Computed values

Compound & Symmetry & System & Functional & Volume [Å³ per atom] & observed \\
\hline
silver (Ag) & - & - & PBE+D3(BJ) & 16.9 & volume 17.06 Å³/atom (diffraction) \\
zinc selenide (ZnSe) & - & - & PET-OMAD-S (machine-learned potential) & 22.4 & volume 22.55 Å³/atom (diffraction) \\
germania (GeO2) & I41/amd & - & r2SCAN & 10.4 & GeO2 (P42/mnm): volume 9.21 Å³/atom (diffraction) \\
Zn2SSe & P-4m2 & +3% (001) biaxial strain & r2SCAN+D3(BJ) & 21.1 & - \\
body-centered cubic lithium metal & - & external pressure of 0.5 GPa & r2SCAN & 20.3 & Li (Im-3m) at ambient pressure: volume 21.05 Å³/atom (20 K, diffraction) \\
fluorite-type AuGa2 & - & - & PBE+D3 & 19.0 & volume 18.57 Å³/atom (diffraction) \\
rock salt lithium chloride & Fm-3m & external pressure of 7.5 GPa & PBEsol & 13.9 & LiCl (Fm-3m) at ambient pressure: volume 17.00 Å³/atom (diffraction) \\
MgZnO2 & P4/mmm & +0.8% (110) biaxial strain & PBEsol & 9.6 & - \\